DFT results

## actinium zirconium niobium oxide (AcZrNbO₆) [P312, trigonal]
PBE0, of the electrons alone, at long wavelengths results
Δn: 0.160
real part of the refractive index: 1.975

## 2H-LiNbS₂ [P6₃/mmc, hexagonal]
HSE06 results
theoretical band gap: 1.25 eV

## Li2Ti4O9 [P3c1]
HSE06 results
mean atomic volume: 9.9 Å^3/atom

## CuBe₁₈BSe₂₀ [P4̄2m, tetragonal], temperature: 300
Boltzmann equation in r2SCAN results
average κL (r2SCAN, 300 K): 37.6 W/(m·K)
smallest principal value of the lattice thermal conductivity tensor at room temperature from the Boltzmann transport equation with r²SCAN: 25.35 W/(m·K)
ratio of largest to smallest principal lattice thermal conductivity at room temperature from the phonon Boltzmann equation at the r²SCAN level: 1.72
average phonon linewidth-to-frequency ratio at room temperature from the Boltzmann transport equation with r2SCAN: 0.28 %

## tungsten molybdenum oxide (WMoO₆) [P1, triclinic]
r2SCAN+U results
compression modulus: 41 GPa

## La₂Ge₃Te₅Se₅ [Pmn2₁, orthorhombic]
r2SCAN+rVV10 results
net magnetic moment μ: 0.00 μ_B/atom

## barium strontium nickel oxide (Ba₃SrNiO₅) [P4/nmm, tetragonal]
r2SCAN+U results
ρ: 5.83 g/cc
decomposition energy (negative if stable): 49 meV/atom

## Be₂AlPSe₂ [Cmc2₁, orthorhombic]
HSE06 results
net magnetic moment μ: 0.00 μ_B/atom

## In2AsP [P-4m2], temperature: 300
HSE06 results
maximum directional lattice thermal conductivity κ_lat at room temperature (BTE with HSE06 force constants): 48.51 W/(m·K)
mean phonon thermal conductivity κph at room temperature for isotopically pure material (Boltzmann transport, HSE06): 47.64 W/(m·K)
fraction of the scattering of heat-carrying phonons arising from four-phonon (4ph) processes in an HSE06 Boltzmann transport calculation at room temperature: 28.0 %
mean free path above which phonons carry half of the heat at room temperature (Boltzmann transport, HSE06): 1430.4 nm
κL along a at room temperature (HSE06, BTE): 48.51 W/(m·K)
phononic thermal conductivity κph parallel to the crystallographic b axis at room temperature from the BTE at the HSE06 level: 48.51 W/(m·K)

## beryllium telluride (BeTe) [F4̄3m, cubic], temperature: 300
Boltzmann equation in PET-MAD, on a structure that the potential relaxed and DFT didn't results
ratio of coherences' conductivity κC to total lattice thermal conductivity at room temperature (Boltzmann equation, machine-learned force field): 0.49 %
four-phonon scattering fraction for heat-carrying phonons at room temperature (BTE, MLIP): 14.1 %
thermal-conductivity-weighted median phonon mean free path at room temperature from the BTE with a machine-learning interatomic potential: 169.2 nm
lattice contribution to the a-axis thermal conductivity at room temperature (MLFF + BTE): 74.89 W/(m·K)
bb component of the lattice thermal conductivity tensor at room temperature (BTE with MLIP force constants): 74.89 W/(m·K)
MLIP-based BTE lattice thermal conductivity along c at room temperature: 74.89 W/(m·K)

## LiMg2AuAs2 [I-42d]
HSE06 results
theoretical band gap: 0.77 eV

## SrThAsP [I4₁md, tetragonal], temperature: 300, grain: 50
Boltzmann equation in r2SCAN+rVV10 results
directionally averaged lattice thermal conductivity κL at room temperature from the r2SCAN phonon BTE: 7.55 W/(m·K)
smallest principal value of the lattice thermal conductivity tensor at room temperature from the Boltzmann transport equation with r²SCAN: 5.05 W/(m·K)
ratio of largest to smallest principal lattice thermal conductivity at room temperature from the phonon Boltzmann equation at the r²SCAN level: 1.74
average phonon linewidth-to-frequency ratio at room temperature from the Boltzmann transport equation with r2SCAN: 1.36 %
ratio of coherence conductivity κc to total lattice thermal conductivity κL at room temperature (BTE with the r2SCAN functional): 2.25 %
direction-averaged lattice thermal conductivity κL for 50 nm grains at room temperature from dispersion-corrected r2SCAN: 3.4 W/(m·K)

## magnesium cadmium antimonide (MgCd₃Sb₈) [C222, orthorhombic], temperature: 600, bands: hse06, carriers: holes, doping: 19
r2SCAN's bands fitted to HSE06's (with spin-orbit coupling) results
bandgap of the input band structure (HSE06 with SOC): 0.61 eV

## LuY₆SbSe₇ [F4̄3m, cubic]
r2SCAN results
compression modulus: 68 GPa

## ZrTiO4 [I41/a]
HSE06 results
theoretical band gap: 4.89 eV
measured: ZrTiO4 (alloy, Pbcn): band gap 3.65 eV (diffuse reflectance at room temperature)

## InGaAl₂Bi₃As [Cm, monoclinic]
r2SCAN results
G: 26 GPa
modulus of elasticity in tension: 66 GPa

## tungsten sulfide (WS₂) [R3m, rhombohedral]
HSE06+D3 results
theoretical Eg^dir: 2.50 eV
ρ: 8.21 g/cc
decomposition energy (negative if stable): -910 meV/atom
measured: smallest direct gap 2.06 eV (3R, 77 K, A exciton transition energy, exciton binding not added), density 7.73 g/cm³ (3R)

## InGe₂P [Cm, monoclinic]
r2SCAN+rVV10 results
net magnetic moment μ: 0.00 μ_B/atom

## lithium nickel oxide (LiNiO₂) [Pmmn, orthorhombic]
r2SCAN+U results
mean atomic volume: 8.3 Å^3/atom

## strontium uranium oxide (Sr₃UO₆) [P2₁/c, monoclinic]
r2SCAN+U results
formation energy from the elements: -3.35 eV atom⁻¹
measured: Sr3UO6 (P21): formation enthalpy -760.2 kcal/mol (298 K, solution calorimetry)

## Cu₅S₂Cl₃ [Cm, monoclinic], (2 0 3̄) face
r2SCAN results
γ_surf: 0.27 J/m²

## Ag₂Ge₂Sb₂Se₅S [Pc, monoclinic]
r2SCAN results
remark: with spin-orbit coupling
decomposition energy (negative if stable): 41 meV/atom

## hafnium telluride (HfTe₃) [P2₁/m, monoclinic]
vdW-DF3-opt2 results
mean atomic volume: 28.6 Å^3/atom

## CsRb4Li4Mg6H7F14 [Cmmm]
HSE06 results
theoretical band gap: 6.33 eV

## magnesium nitride (Mg₂N) [R3̄m, rhombohedral], spin-orbit: if heavy
r2SCAN results
electrical resistivity of a square nanowire 8 nm wide at room temperature (r2SCAN, with any SOC correction): 44.1 μΩ-cm

## LaBi₂Te₄I [P6₃mc, hexagonal]
optB86b-vdW results
ρ: 6.63 g/cc
decomposition energy (negative if stable): 99 meV/atom

## cinnabar-type HgTe
r2SCAN+rVV10 results
mean atomic volume: 30.8 Å^3/atom
measured: HgTe (F-43m): volume 33.50 Å³/atom (diffraction)

## β-WB, (1 5 0) face
r2SCAN results
γ_surf: 2.79 J/m²

## silver zinc titanium telluride (Ag₂ZnTiTe₄) [I4̄2m, tetragonal]
HSE06 results
theoretical band gap: 0.94 eV

## Ge₂As₂S₇ [Fdd2, orthorhombic]
Meep, on r2SCAN with the gap of HSE06 results
wire-grid PER at 193 nm: 43.2 dB
wire-grid transmittance T at λ = 193 nm: 27 %

## CaPb4Te5 [I4/mmm]
r2SCAN+rVV10 results
formation energy from the elements: -0.77 eV atom⁻¹

## iron oxide (Fe₅O₈) [P4₃32, cubic], double counting: following, bands: pbesol, kelvin: 600
PBEsol+DMFT at 600 K results
relative change in ρ at one-tenth of the assumed scattering rate: 10 %
DMFT power factor in the paramagnetic state at 600 K: 5.1 μW/(cm K²)
paramagnetic-state electron thermal conductivity at 600 K from dynamical mean-field theory: 1.3 W/(m·K)